rhombohedral LaAlO3, at 12 GPa; PBEsol; lowest optical phonon at the zone centre (negative if imaginary) 29.07 cm⁻¹; mean electronic relative permittivity 4.789; vs measured: LaAlO3 (perovskite, R-3c) at ambient pressure: electronic permittivity 4.51 (single crystal, FTIR reflectivity with factorized TO-LO fit)